DFT results

C₂N₂Ta₃U (space group #194) by DFT (r2SCAN) => ΔHf -1.03 eV atom⁻¹
HLuO₂ (space group #62) by DFT (PBEsol) => ΔHf -2.69 eV atom⁻¹
LaLiSn₂ (space group #63), nonmagnetic calculation by DFT (r2SCAN) => ΔHf -0.71 eV atom⁻¹
CaSe₄Y₂ (space group #227) by DFT (PBE) => ΔHf -1.90 eV atom⁻¹
Ba₂BiF (space group #64) by DFT (r2SCAN) => ΔHf -2.21 eV atom⁻¹
B₄Fe₂Nb₃Ta (space group #38) by DFT (r2SCAN) => ΔHf -0.68 eV atom⁻¹
CsCl-type IrY by DFT (r2SCAN) => ΔHf -0.86 eV atom⁻¹ [experiment: formation enthalpy -132 kJ/mol (powder, direct synthesis calorimetry at 1473 K)]
BPtV (space group #63) by DFT (r2SCAN) => ΔHf -0.67 eV atom⁻¹
AgPaS3 (space group Cmcm) by DFT (r2SCAN) => ΔHf -1.29 eV atom⁻¹
HfSe₂ (space group #182), nonmagnetic calculation by DFT (PBE) => ΔHf -1.13 eV atom⁻¹
BSi₃Zr₅ (space group #193) by DFT (PBE) => ΔHf -0.84 eV atom⁻¹
LiF (space group P6422) by hybrid DFT (HSE06) => ΔHf -3.00 eV atom⁻¹ [experiment: LiF (Fm-3m): formation enthalpy -144.7 kcal/mol (298 K)]